Simulation summary

| compound | symmetry | case | theory | remark | result | experimental value |
|---|---|---|---|---|---|---|
| Sb₂Se₂Te | R3̄m, #166 | +3% shear strain between [11-20] and [0001] | HSE06+D3 | - | computed smallest valence-to-conduction band gap at the same k-point 0.861 eV; elastic strain energy 0.854 meV atom⁻¹; shear stress component 0.387 GPa | - |
| InSe | R-3m | - | PBEsol0 | - | computed smallest valence-to-conduction band gap at the same k-point 1.589 eV | InSe (rhombohedral, R3m): smallest direct gap 1.35 eV |
| Te₄As₃PI₄ | P3m1, #156 | +2.4% uniaxial strain along [1-100] | HLE17 | - | computed smallest valence-to-conduction band gap at the same k-point 1.163 eV | - |
| Tl2PtIBr5 | I4mm | - | DD-r2SCANH | - | computed smallest valence-to-conduction band gap at the same k-point 2.146 eV | - |
| tetragonal BaO₂ | I4/mmm, #139 | -3% biaxial strain in the (110) plane | HSEsol | - | computed smallest valence-to-conduction band gap at the same k-point 3.562 eV | - |
| RbCa₄P₂As | P4/mmm, #123 | - | r²SCAN | - | computed smallest valence-to-conduction band gap at the same k-point 1.092 eV | - |
| anatase HfO₂ | - | at 3 GPa | r2SCAN0 | - | computed smallest valence-to-conduction band gap at the same k-point 7.610 eV | HfO2 (monoclinic, P21/c) at ambient pressure: smallest direct gap 5.61 eV (powder, 300 K, diffuse reflectance) |
| ordered Zn₀.₅Cd₀.₅S₀.₅Se₀.₅ | Pmc2₁, #26 | - | HSE06 | - | computed smallest valence-to-conduction band gap at the same k-point 2.287 eV | Zn0.5Cd0.5S0.5Se0.5 (wurtzite, P63mc): band gap 2.45 eV (film, 300 K, optical transmission) |
| NaAlS₂ | R3̄m, #166 | - | AM05 | - | computed smallest valence-to-conduction band gap at the same k-point 1.210 eV | - |
| CdB₂O₄ | Cccm, #66 | +1.6% uniaxial strain along [100], other dimensions held | PBEsol0+SOC | - | computed smallest valence-to-conduction band gap at the same k-point 5.536 eV | - |
| Rb₂ScInBr₆ | R3, #146 | on the lattice of K2ScInBr6 | optPBE-vdW | - | computed smallest valence-to-conduction band gap at the same k-point 2.202 eV | - |
| In₄NPAs₂ | P4̄m2, #115 | - | HSE06 | doubtful: the run may have ended in a false, metastable or unconverged electronic or spin state | computed smallest valence-to-conduction band gap at the same k-point 0.174 eV | - |
| TiOs₂Si | Fm3̄m, #225 | - | HSE06 | doubtful | computed smallest valence-to-conduction band gap at the same k-point 1.334 eV | - |
| Pb₄CdSTe₄ | R3̄m, #166 | -1.6% biaxial strain in the (0001) plane | PBEsol | - | computed smallest valence-to-conduction band gap at the same k-point 0.621 eV | - |
| Fr2SnCl4 | I4/mmm | - | BLYP+SOC | - | computed smallest valence-to-conduction band gap at the same k-point 1.807 eV | - |
| high-pressure clinoenstatite (MgSiO₃) | C2/c, #15 | at 4 GPa | DD-PBE0 | - | computed smallest valence-to-conduction band gap at the same k-point 8.837 eV | MgSiO3 (enstatite, Pbca) at ambient pressure: band gap 8.8 eV (300 K, normal-incidence specular reflectance) |
| ordered In₀.₅Ga₀.₅I₃ | C2, #5 | - | HSE06+D3(BJ) | - | computed smallest valence-to-conduction band gap at the same k-point 2.096 eV; hole effective mass (harmonic mean over directions) 0.971 m_e; polycrystalline shear modulus in the Voigt-Reuss-Hill approximation 10.15 GPa; VRH-averaged elastic modulus E 25.52 GPa; polycrystalline Poisson's ratio ν (Hill average) 0.257 | - |
| BeMgZn2Te4 | P-42m | - | HSE06 | - | computed smallest valence-to-conduction band gap at the same k-point 2.584 eV | - |
| HfPt2S6 | C2/m | - | SCAN+rVV10 | - | computed smallest valence-to-conduction band gap at the same k-point 1.530 eV | - |
| ordered Sr₀.₅Ca₀.₅AlSiO₄F | C2, #5 | -1.5% biaxial strain in the (010) plane | GW (G0W0 from r2SCAN) | - | computed smallest valence-to-conduction band gap at the same k-point 8.343 eV | - |
| ordered In₀.₅Ga₀.₅P | Cm, #8 | - | HSE06 | - | computed smallest valence-to-conduction band gap at the same k-point 1.765 eV | In0.5Ga0.5P (alloy, F-43m): band gap 1.98 eV |
| BaTa₂O₆ | P4/mmm, #123 | - | r²SCAN | - | computed smallest valence-to-conduction band gap at the same k-point 2.686 eV | BaTa2O6 (tetragonal, P4/mbm): band gap 3.8 eV |
| TiAuGa | F4̄3m, #216 | - | evGW@r2SCAN | - | computed smallest valence-to-conduction band gap at the same k-point 1.663 eV | - |
| Zn₃BiI₃ | Pm, #6 | - | HSE06 | - | computed smallest valence-to-conduction band gap at the same k-point 0.992 eV | - |
| NbIrSi | F4̄3m, #216 | on the lattice of NbIrGe | GW (G0W0 from HSE06) | - | computed smallest valence-to-conduction band gap at the same k-point 1.716 eV | - |
| Be3Cd5S8 | R3m | - | HSE06 | - | computed smallest valence-to-conduction band gap at the same k-point 2.643 eV | - |
| ordered Sc₀.₅In₀.₂₅Al₀.₂₅N | R3m, #160 | +0.75% biaxial strain in the (0001) plane | HSE06 | - | computed smallest valence-to-conduction band gap at the same k-point 2.837 eV | - |
| ordered Ga₀.₂₅Al₀.₇₅As₀.₅Sb₀.₅ | P4̄m2, #115 | - | r²SCAN | - | computed smallest valence-to-conduction band gap at the same k-point 1.226 eV | - |
| α-Zn₂V₂O₇ | C2/c, #15 | +2.25% shear strain between [010] and [100] | HISS | - | computed smallest valence-to-conduction band gap at the same k-point 4.793 eV | - |
| RbNa₂SbO₄ | I4̄2m, #121 | +3% biaxial strain in the (001) plane, other dimensions held | r²SCAN | - | computed smallest valence-to-conduction band gap at the same k-point 3.307 eV | - |
| RbLi₂Sb | Fm3̄m, #225 | - | LDA | - | computed smallest valence-to-conduction band gap at the same k-point 1.396 eV | - |
| AgCu₂PS₄ | Pmn2₁, #31 | - | B3PW91 | - | computed smallest valence-to-conduction band gap at the same k-point 2.939 eV | - |